{"formula": "orthorhombic NaHClF", "sg": "#31", "xc": "r2SCAN+D3(BJ)-ATM", "atomic volume [Å^3/atom]": 15.6}
{"formula": "Ba2BiSbO6", "sg": "R-3", "case": "-1% biaxial strain in the (0001) plane", "xc": "r2SCAN", "atomic volume [Å^3/atom]": 15.6, "measured": "unstrained Ba2BiSbO6 (R-3): volume 15.66 Å³/atom (diffraction)"}
{"formula": "monoclinic N", "sg": "#15", "case": "at 2 GPa", "xc": "HSE06+D3(BJ)", "atomic volume [Å^3/atom]": 16.3}
{"formula": "orthorhombic Ir₅Pt intermetallic", "sg": "#65", "xc": "HSE06", "atomic volume [Å^3/atom]": 14.2}
{"formula": "KZnSb", "sg": "P63/mmc", "xc": "PET-MAD-S 1.6 (machine-learned potential)", "atomic volume [Å^3/atom]": 30.8, "measured": "volume 31.24 Å³/atom (diffraction)"}
{"formula": "Cd2HgS2Te", "sg": "Imm2", "xc": "PBEsol", "atomic volume [Å^3/atom]": 27.8}
{"formula": "Sc2CoIn", "sg": "P4/mmm", "xc": "PBEsol", "atomic volume [Å^3/atom]": 18.2}
{"formula": "Y3ZrO", "sg": "Pm-3m", "xc": "SevenNet-l3i5 (machine-learned potential)", "atomic volume [Å^3/atom]": 22.2}
{"formula": "LiZn2GaAl", "sg": "F222", "xc": "r2SCAN+D3(BJ)", "atomic volume [Å^3/atom]": 17.0}
{"formula": "trigonal scandium indium aluminum nitride ScInAlN₃", "sg": "#156", "case": "-0.75% uniaxial strain along [1-100]", "xc": "TPSS", "atomic volume [Å^3/atom]": 10.9}
{"formula": "triclinic Hg₂MnZnS₂Se₂", "sg": "#1", "case": "+3% biaxial strain in the (001) plane", "xc": "MACE-MPA-0 (machine-learned potential)", "atomic volume [Å^3/atom]": 26.6}
{"formula": "rhombohedral NaGeCl₃", "sg": "#161", "case": "+1.5% biaxial strain in the (0001) plane", "xc": "GAM", "atomic volume [Å^3/atom]": 30.8}
{"formula": "cubic CaLiZrIn intermetallic", "sg": "#216", "xc": "BEEF-vdW", "atomic volume [Å^3/atom]": 24.4}
{"formula": "monoclinic AuGeTe₄", "sg": "#12", "case": "+2.4% biaxial strain in the (010) plane", "xc": "HSE06", "atomic volume [Å^3/atom]": 27.8}
{"formula": "triclinic HgHCl", "sg": "#1", "xc": "optB88-vdW", "atomic volume [Å^3/atom]": 22.3}
{"formula": "D019 WIr₃", "sg": "#194", "xc": "r2SCAN", "atomic volume [Å^3/atom]": 14.4, "measured": "volume 14.35 Å³/atom (diffraction)"}
{"formula": "RuAsTe", "sg": "P21/c", "xc": "r2SCAN+D3(BJ)+SOC", "atomic volume [Å^3/atom]": 19.6}
{"formula": "tetragonal calcium scandium antimonide CaScSb", "sg": "#139", "xc": "LDA", "atomic volume [Å^3/atom]": 25.5}
{"formula": "orthorhombic In₃BSbAs₃", "sg": "#38", "xc": "r2SCAN", "atomic volume [Å^3/atom]": 25.8}
{"formula": "rhombohedral magnesium cadmium mercury sulfide MgCdHg₃S₅", "sg": "#160", "case": "-3% biaxial strain in the (10-10) plane", "xc": "PET-MAD-S 1.6 (machine-learned potential)", "atomic volume [Å^3/atom]": 24.6}
{"formula": "trigonal hafnium titanium indium nitride HfTiInN", "sg": "#164", "xc": "PBEsol", "atomic volume [Å^3/atom]": 15.3}
{"formula": "NaScOsH6", "sg": "F-43m", "case": "at 8 GPa", "xc": "PBEsol", "atomic volume [Å^3/atom]": 7.7}
{"formula": "ScPd5As", "sg": "P4/mmm", "xc": "HSE12s+SOC", "atomic volume [Å^3/atom]": 15.9}
{"formula": "Ti3Zn2Ga", "sg": "P4/mmm", "xc": "r2SCAN", "atomic volume [Å^3/atom]": 15.3}